First-principles data

[LDA] FeMnLa2O6 (Fm-3m): magnetization M = 0.70 μ_B/atom
[PBE+D3(BJ)] MoWSe4 (P-6m2), under uniaxial strain of -1.5% in the [0001] direction: ΔE vs. the undeformed cell = 1.104 meV atom⁻¹, axial stress under uniaxial loading (tensile positive) = -1.120 GPa
[PBEsol] Fe (Fm-3m) (remark: doubtful): Poisson's ratio (Hill) = 0.244, longitudinal acoustic velocity (polycrystalline average) = 7.811 km/s, polycrystalline shear wave velocity = 4.544 km/s, elastic-constant Debye temperature TD = 699.4 K; vs measured: Fe (Im-3m): longitudinal speed of sound = 5.95 km/s (polycrystal, 295 K), transverse speed of sound = 3230 m/s (from measured elastic properties); Fe (α, Im-3m): Debye temperature = 470 K (bulk); Fe (α, bcc, Im-3m): Poisson's ratio = 0.29
[r2SCAN] B19′ TiNi, -3% (010) biaxial strain: atomic volume = 13.1 Å^3/atom; vs measured: unstrained TiNi (P21/m): volume = 13.73 Å³/atom (diffraction)
[PBEsol] SbRuO3 (R3c): formation energy = -0.94 eV per atom
[PET-MAD-S 1.6+D3(BJ) (machine-learned potential)] ZnSr2TeO6 (C2/m), +1.5% (001) biaxial strain: atomic volume = 12.7 Å^3/atom
[PBEsol] SnHfO4 (Cmmm), under 2.5 GPa (remark: without LO-TO splitting): highest phonon wavenumber at q = 0 (without LO–TO splitting) = 776 cm^-1
[PBEsol] AlInN2 (P3m1): calculated Eg (direct) = 0.831 eV; vs measured: Al0.5In0.5N (alloy, wurtzite, P63mc): optical gap = 2.56 eV (film, sputtered on sapphire, degenerate n-type 10^20-10^21 cm-3, Burstein-Moss shifted)
[r2SCAN] NbTa4C5 (P-6m2): frequency of the lowest Γ-point optical mode (negative values denote imaginary frequencies) = 41.36 cm^-1
[SevenNet-l3i5 (machine-learned potential)] ZrCdCSe (P3m1), under uniaxial strain of -1% in the [0001] direction (remark: without LO-TO splitting): highest phonon wavenumber at q = 0 (without LO–TO splitting) = 662 cm^-1
[r2SCAN] CrB (Cmcm), under uniaxial strain of +2% in the [010] direction: a-axis lattice constant = 2.890 angstrom, unit-cell parameter b = 7.950 angstrom, unit-cell edge length c = 2.890 angstrom, density ρ = 6.283 g/cm^3, mean nearest-neighbor separation = 1.957 angstrom, distance from boron to the closest atom in its first coordination shell = 1.772 angstrom; vs measured: CrB (Cmcm): a = 2.967, b = 7.853, c = 2.927 Å (polycrystal, X-ray diffraction, on the paper's own axes); unstrained CrB (orthorhombic, Cmcm): density = 6.17 g/cm³
[PET-OMAD-S (machine-learned potential)] Ru6MoW (P-6m2), under uniaxial strain of -0.75% in the [1-100] direction: atomic volume = 13.8 Å^3/atom